Computed values

With r2SCANh, we obtain for AlPrO3 in R-3c, rhombohedral (remark: 4f levels left out) a calculated Eg (direct) of 5.36 eV. With QSGW with the vertex, we obtain for rutile MgF2 in P42/mnm, tetragonal (on the r2SCAN structure) a calculated Eg (direct) of 13.75 eV. Measurements on it find an optical gap of 11.8 eV (single crystal). Calculations on spinel In2HgS4 (on the r2SCAN structure) with DFT-HSE06 yield a calculated Eg (direct) of 1.69 eV. In the lab, it shows a smallest direct gap of 1.75 eV (optical reflection). Calculations on CdSmCsSe3 in Cmcm, orthorhombic with SCAN (remark: 4f levels left out) yield a calculated Eg (direct) of 2.53 eV. Measurements on it find a band gap of 2.47 eV (single crystal, (010) face). Calculations on hexagonal La2O2S in P-3m1 (on the r2SCAN structure) with G0W0 from HSE06 yield a calculated Eg (direct) of 5.29 eV. With r2SCANh, we obtain for CdSb in Pbca a calculated Eg (direct) of 0.95 eV. With DD-RSH-CAM with spin-orbit coupling, we obtain for inverse spinel In2MgS4 in Imma, orthorhombic (on the r2SCAN structure) a calculated Eg (direct) of 2.38 eV. Calculations on NaIn(TeO3)2 in Pbca with revPBE+D3 yield a calculated Eg (direct) of 3.01 eV. Calculations on HgSO4 in Pmn21 with r2SCAN, corrected for spin-orbit coupling yield a calculated Eg (direct) of 2.42 eV. With HSEsol, we obtain for HfCs2F6 in P-3m1, trigonal a calculated Eg (direct) of 9.53 eV. Calculations on Ba6Al4B14O33 in P-1, triclinic (on the r2SCAN structure) with DD-RSH-CAM with spin-orbit coupling yield a calculated Eg (direct) of 8.74 eV. With HSE06, corrected for spin-orbit coupling, we obtain for CsCl-type CsAu in Pm-3m a calculated Eg (direct) of 1.69 eV. Calculations on BiAgP2S6 in P-1, triclinic (on the r2SCAN+rVV10 structure) with CAM-B3LYP yield a calculated Eg (direct) of 4.75 eV. Experimentally, it has a band gap of 1.7 eV (powder, 295 K, diffuse reflectance). Calculations on MoNa3O4Cl in P4/nmm, tetragonal with r2SCAN+rVV10 yield a calculated Eg (direct) of 4.81 eV. Calculations on FeOCl in Pmmn, orthorhombic with DFT-HSE06 yield a calculated Eg (direct) of 3.36 eV. Calculations on CuHgSe2O6 in P21/c, monoclinic with HSE06+D3 yield a calculated Eg (direct) of 3.83 eV.